Nb2Cu (P4/nmm) by DFT (LDA) => volume per atom 15.3 Å³ per atom
Ga6AlAsSb6 (Imm2), -0.5% uniaxial strain along [100] by DFT-HSE06 => volume per atom 28.0 Å³ per atom
MgZn2Sc2O6 (R3m), on the lattice of MgZn2In2O6 by DFT-PBEsol => wavenumber of the lowest-lying optical phonon at the Brillouin zone centre (negative if imaginary) 70.50 cm-1, mean high-frequency relative permittivity 4.282, isotropically averaged refractive index n(λ → ∞) 2.069, birefringence (ne − no) -0.046
SnPb4Se2Te3 (R3m) by DFT-PBEsol (remark: without LO-TO splitting) => top zone-centre optical mode 138 cm-1
Sc2InN3 (P2/m) by DFT-PBEsol => K0 201 GPa
Ta2WAl (P4/mmm) by LAK => formation enthalpy -0.18 eV/atom
Ba2SbBr (R-3m) by DFT-r2SCAN => D_calc 4.627 g/cm3, average distance from each atom to its closest neighbor 3.462 Å, unit-cell edge length a 5.025 Å, lattice parameter c 23.45 Å, mean distance between the barium site and the 6 closest atoms 3.500 Å
LaMo2Si2C (P4/mmm) by PBEsol+DMFT => largest screened d-shell local moment in the paramagnetic phase 0.153 μ_B, largest unscreened (instantaneous) d-shell local moment 1.723 μ_B, quasiparticle mass renormalization 1.112
MoPd2 (I4/mmm) by optB86b-vdW => mean density of states in a window of roughly ±0.2 eV centred on EF 0.915 states/eV per atom, average Fermi velocity 1.997 10⁵ m/s
YPtAu2 (P4/mmm) by PET-OMAD-S (machine-learned potential) => Hill shear modulus 26.96 GPa, VRH-averaged elastic modulus E 76.08 GPa, elastic stiffness constant C11 185.5 GPa, elastic stiffness constant C12 125.2 GPa, elastic stiffness constant C13 125.7 GPa, elastic stiffness constant C33 163.7 GPa
Pt5Ge (P-1) by optB88-vdW => mean density of states in a window of roughly ±0.4 eV centred on EF 0.911 states/eV per atom
Nb3Pd (Pm-3n) by DFT-r2SCAN => formation enthalpy -0.17 eV/atom
CdHfZn (I4mm) by PET-OMat-S (machine-learned potential) (remark: without LO-TO splitting) => top zone-centre optical mode 166 cm-1
PtIrAl2 (Fm-3m) by GAM (remark: without LO-TO splitting) => top zone-centre optical mode 335 cm-1
ordered Cd0.25Zn0.75Se (P-4m2), under biaxial strain of +1.5% in the (110) plane by DFT (LDA) => computed electronic band gap 0.78 eV; vs observed: Cd0.25Zn0.75Se (alloy, F-43m): band gap = 2.46 eV (film, 15 K, photoluminescence)
CaMgSe2 (R-3m) by PET-OMAD-S (machine-learned potential) => Hill shear modulus 34.99 GPa, VRH-averaged elastic modulus E 86.08 GPa, elastic stiffness constant C11 97.15 GPa, elastic stiffness constant C12 29.56 GPa, elastic stiffness constant C13 31.82 GPa, elastic stiffness constant C33 97.90 GPa
AsBi3P2 (Cm) by optB88-vdW => formation enthalpy 0.10 eV/atom
ordered Sc0.6In0.4N (R-3m) by DFT-r2SCAN (remark: without LO-TO splitting) => top zone-centre optical mode 642 cm-1
Cd2HfO4 (C2/m) by r2SCANh => computed smallest direct gap 3.164 eV
SrIrGe2 (R-3m), under biaxial strain of +1.5% in the (0001) plane by DFT-HSE06 => mean density of states in a window of roughly ±0.2 eV centred on EF 0.546 states/eV per atom, average Fermi velocity 4.574 10⁵ m/s, elastic strain energy 6.392 meV atom⁻¹, average in-plane stress (tensile positive) 3.024 GPa
MoSiGe (P3_212), under biaxial strain of +1.5% in the (0001) plane by PBEsol+DMFT => largest screened d-shell local moment in the paramagnetic phase 0.037 μ_B, largest unscreened (instantaneous) d-shell local moment 1.702 μ_B
CdZnOS (P4/nmm) by WC (remark: doubtful: it includes the strain energy of another functional's geometry) => formation enthalpy -0.78 eV/atom
Y2InP (R-3m) by DFT-r2SCAN => volume per atom 26.3 Å³ per atom
TiRuC (Pmn2_1) by BEEF-vdW => computed electronic band gap 0.00 eV